Formula  Space group  System  Theory  Atomic volume [Å³/atom]  expt.
rock-salt cadmium oxide  -  -  rev-vdW-DF2  13.2  volume = 12.94 Å³/atom (diffraction)
Ti3Mo  P4/nmm, #129  -  r2SCAN+SOC  16.7  -
WRh7  Fm-3m, #225  -  OFR2  13.8  -
Ti3Fe2Ga  P4/mmm  -  HSE06 hybrid DFT  13.5  -
tantalum nitride (TaN)  P-62m, #189  -  DFT (PBEsol)  11.2  volume = 11.34 Å³/atom (diffraction)
ordered Sn0.5Ge0.5  P-6m2, #187  -1.5% uniaxial strain parallel to [0001]  DFT (PBEsol)  28.3  -
KCs2F3  I4/mmm, #139  -  DFT (PBEsol)  30.9  -
LaRu2GeAs  I4mm, #107  -  r2SCAN meta-GGA  18.7  -